First-principles data

formula, space group, experiment, theory, MLIP-relaxed volume (no DFT relaxation) [Å³ per atom], MLFF formation energy E_form of the MLFF-optimised structure without DFT re-optimisation [eV per atom], "ML-potential decomposition energy (negative if stable, structure relaxed by the potential and not by DFT) [meV/atom]"
Li3Ni2GaGe2, "R3m, #160", -, "a learned potential, on a structure that the potential relaxed and DFT didn't", 12.39, -0.370, 34
Ni3Pd7CuSn, "P4mm, #99", -, "a learned potential, on a structure that the potential relaxed and DFT didn't", 13.79, -0.208, 31
Cs2CrO3, Cmcm, -, "a learned potential, on a structure that the potential relaxed and DFT didn't", 18.68, -1.904, 85
RbMnF5, "Pmmn, #59", -, "a learned potential, on a structure that the potential relaxed and DFT didn't", 14.14, -2.620, 72
MgNiCuGe, "F-43m, #216", -, "a learned potential, on a structure that the potential relaxed and DFT didn't", 13.10, -0.197, 98
La2CdO4, "Pbam, #55", -, "a learned potential, on a structure that the potential relaxed and DFT didn't", 15.34, -2.930, 122
NaO, "P63/mmc, #194", Na2O2 (P-62m): formation enthalpy = -510.9 kJ/mol (298 K); NaO (P-62m): volume = 12.48 Å³/atom (diffraction), "a learned potential, on a structure that the potential relaxed and DFT didn't", 12.19, -1.271, 14
Ta2Ni2Ir, "I4/mmm, #139", -, "a learned potential, on a structure that the potential relaxed and DFT didn't", 14.23, -0.329, 126
Ho2B3F15, "R3c, #161", -, "a learned potential, on a structure that the potential relaxed and DFT didn't", 12.08, -3.566, 15
PtAl3, "I-4, #82", -, "a learned potential, on a structure that the potential relaxed and DFT didn't", 15.92, -0.634, 79
Na6Si2O7, "P1, #1", "Na6Si2O7 (phase not stated): formation enthalpy = -3632 kJ/mol, or -2.5095 eV/atom (298 K)", "a learned potential, on a structure that the potential relaxed and DFT didn't", 12.71, -2.434, 65
KFeP, "P4/nmm, #129", -, "a learned potential, on a structure that the potential relaxed and DFT didn't", 24.84, -0.414, -14
MgMnRh2, "Fm-3m, #225", -, "a learned potential, on a structure that the potential relaxed and DFT didn't", 14.12, -0.396, 18
KMnF5, C2/c, -, "a learned potential, on a structure that the potential relaxed and DFT didn't", 15.76, -2.618, 65
Tl2Si2Te5, "C2/c, #15", -, "a learned potential, on a structure that the potential relaxed and DFT didn't", 33.00, -0.142, 39
Tm3Zr2Al3, "Fmmm, #69", -, "a learned potential, on a structure that the potential relaxed and DFT didn't", 22.61, -0.284, 105
Li2CaC2O6, "R-3, #148", -, "a learned potential, on a structure that the potential relaxed and DFT didn't", 10.55, -2.274, 40
NaRhTiO4, "Pmc21, #26", -, "a learned potential, on a structure that the potential relaxed and DFT didn't", 10.78, -2.097, 80
LiNbN2, "R-3m, #166", -, "a learned potential, on a structure that the potential relaxed and DFT didn't", 10.25, -0.971, 32
LiCu3P8, "P21, #4", -, "a learned potential, on a structure that the potential relaxed and DFT didn't", 16.52, -0.216, 15
Cs2IOF5, Cm, -, "a learned potential, on a structure that the potential relaxed and DFT didn't", 19.23, -2.066, -3
RbLi3TiO4, "P-1, #2", -, "a learned potential, on a structure that the potential relaxed and DFT didn't", 11.22, -2.526, 18
Y9Zr4Rh4Bi13, "Cm, #8", -, "a learned potential, on a structure that the potential relaxed and DFT didn't", 26.95, -0.896, 57
CeMo4O13, Cmmm, -, "a learned potential, on a structure that the potential relaxed and DFT didn't", 12.16, -2.240, 51